Simulation summary

compound, space group, system, method, remark, result, observed
NiRb₂Cl₅, I4mm, "Sr at the Rb position (Sr_Rb), 1 in 8", GGA-PBEsol, doubtful, calculated widest gap near the Fermi level 0.445 eV, -
SiO₂, C2, "Sb at the Si position (Sb_Si) (site 4 of 4), 25% Sb", r²SCAN, -, calculated widest gap near the Fermi level 3.078 eV; calculated gap between filled and empty levels 1.061 eV, "undoped SiO2 (amorphous, fused silica): band gap 9.0 eV (298 K)"
CsClF2, R-3m, -, HSE, -, calculated widest gap near the Fermi level 5.604 eV; calculated gap between filled and empty levels 5.604 eV, -
wurtz-stannite CdAg₂SiS₄, -, -, sX-LDA, -, calculated widest gap near the Fermi level 1.882 eV; calculated gap between filled and empty levels 1.882 eV, "band gap 2.56 eV (powder, diffuse reflectance)"